First-principles data

crystal, symmetry, functional, remark, net magnetization [μB/atom], experimental value
V6O13, "C2/m, no. 12", r2SCAN+D4, -, 0.2, -
pyrite FeS2, Pa-3, vdW-DF3-opt2, -, 0.0, -
Th3Si2, P4/mbm, AM05, -, 0.0, -
AlTi2C MAX phase, "P6_3/mmc, no. 194", BLYP, -, 0.0, -
CsCl-type IrSc, -, r²SCAN, -, 0.0, -
AgGdGe, "P-62m, no. 189", LAK, -, 0.8, -
Ti4O7, P-1, AM05, -, 0.1, -
CsCl-type IrLu, -, HSEsol, -, 0.0, -
rock salt EuTe, -, r2SCANh, in its own antiferromagnetic order, 0.0, -
beta-MnS, F-43m, revTPSS, in its own antiferromagnetic order, 0.0, -
pyrite-type MnTe2, -, r2SCAN+D3, D3 may have made this false; in its own antiferromagnetic order, 0.0, -
Ga4Mn, "Im-3m, no. 229", HSE06+D3, in its own antiferromagnetic order, 0.0, -
tephroite (Mn2SiO4), -, LAK, in its own antiferromagnetic order, 0.0, -
Heusler GaVMn2, -, vdW-DF2, -, 0.5, "saturation moment per atom = 0.47 μB (L21, at 4.2 or 5 K)"
Cr3B4, "Immm, no. 71", HSEsol, in its own antiferromagnetic order, 0.0, -
Fe2Mo3O8, P63mc, r2SCAN+rVV10, in its own antiferromagnetic order, 0.0, -
CrP4, "C2/c, no. 15", vdW-DF3-opt2, -, 0.0, -
cubic VO, -, BEEF-vdW, in its own antiferromagnetic order, 0.0, -
HgCr2S4, Fd-3m, PBE0, -, 0.9, "saturation moment per atom = 0.78 μB (spinel, in a saturating field, metamagnetic, spiral order in zero field)"
NaV2O4, C2/c, r2SCAN+U, -, 0.4, -
AuEuSb, "P6_3/mmc, no. 194", r2SCAN0, -, 2.3, "saturation moment per atom = 2.28 μB (single crystal, in a saturating field, along c, Isothermal magnetization at 2 K)"
C15 Fe2Lu, -, BLYP, -, 1.1, saturation moment per atom = 0.967 μB
B20 CoSi, -, r2SCAN+rVV10, -, 0.0, -
MnB4, "P2_1/c, no. 14", r²SCAN, in its own antiferromagnetic order, 0.0, -
Fe2B2O5, P-1, r2SCANh, in its own antiferromagnetic order, 0.0, -
ScCo2, Fd-3m, HSEsol, in its own antiferromagnetic order, 0.0, -
Ga5Gd3O12 garnet, -, r2SCAN+D4, in its own antiferromagnetic order, 0.0, -
AuNb3, "Pm-3n, no. 223", BEEF-vdW, -, 0.0, -
ZrCl3, P63/mcm, PBE+D3, -, 0.0, -
rutile FeF2, "P4_2/mnm, no. 136", r2SCANh, in its own antiferromagnetic order, 0.0, "FeF2 (amorphous): saturation moment per atom = 1.3 μB (film, approximate; saturated at high field, below 21 K, magnetization)"
spinel Cr2CoO4, "Fd-3m, no. 227", r²SCAN, -, 0.4, saturation moment per atom = 0.0257 μB (spinel)
Fe2SrAs2, "I4/mmm, no. 139", revPBE, in its own antiferromagnetic order, 0.0, -